With SevenNet-l3i5 (machine-learned potential), we obtain for BiCuF₄ [Cmmm] (remark: doubtful: it relaxed to a cell whose proportions differ from the given one's by over 8%) an average volume per atom of 16 Å^3/atom.
With PET-OMat-S (machine-learned potential), we obtain for ScGa3Al2N6 [Cm] an average volume per atom of 12 Å^3/atom.
With DFT (PBE), we obtain for GaIn₂Li₄As [R3̄m] (uniaxially strained by +1.6% along [112̄0]) an average volume per atom of 18 Å^3/atom.
Calculations on HfSiC₂ [Pmm2] with DFT (PBEsol) yield an average volume per atom of 12 Å^3/atom.
With DFT (r2SCAN), we obtain for Al₂NAs [P3m1] an average volume per atom of 16 Å^3/atom.
With PBE+D3, we obtain for Al₂GaPAs₂ [Cm] an average volume per atom of 22 Å^3/atom.
With DFT (PBE), we obtain for eulytite (Bi₄Si₃O₁₂) an average volume per atom of 15 Å^3/atom. Experiment gives Bi4Si3O12 (I-43d) a volume of 14.28 Å³/atom (diffraction).
Calculations on Bi₄GaIn₃ [Pmm2] (+2.4% biaxial strain parallel to (100)) with PBE+D4 yield an average volume per atom of 29 Å^3/atom.
With EAM (force field), we obtain for Al₄Ag₃Ti₇ [P4mm] an average volume per atom of 18 Å^3/atom.
Calculations on CuAlCl4 [Cmmm] (at 6 GPa) with PBE+D3 yield an average volume per atom of 18 Å^3/atom. As measured, CuAlCl4 (Pna21) at ambient pressure has a volume of 25.06 Å³/atom (293 K, diffraction).
With DFT (PBEsol), we obtain for PbSi₃C₄ [P4̄3m] an average volume per atom of 12 Å^3/atom.
Calculations on NiCs₂F₆ [Fm3̄m] with DFT (PBEsol) yield an average volume per atom of 19 Å^3/atom.
With DFT (r2SCAN), we obtain for KLiNb2O6 [R3m] (R3m order with 70% unlike pairs) an average volume per atom of 15 Å^3/atom.
With GFN1-xTB (tight binding), we obtain for B₆N₅P [P6̄m2] an average volume per atom of 10 Å^3/atom.
Calculations on 3C-SiC [F-43m] (-1.2% uniaxial strain along [001]) with PET-OMat-S (machine-learned potential) yield an average volume per atom of 10 Å^3/atom. Measurements on unstrained SiC (F-43m) find a volume of 10.35 Å³/atom (diffraction).
Calculations on rock-salt NaCl (uniaxially strained by +2% along [001]) with DFT (PBEsol) yield an average volume per atom of 22 Å^3/atom. Measurements on unstrained NaCl (Fm-3m) find a volume of 22.43 Å³/atom (298 K, diffraction).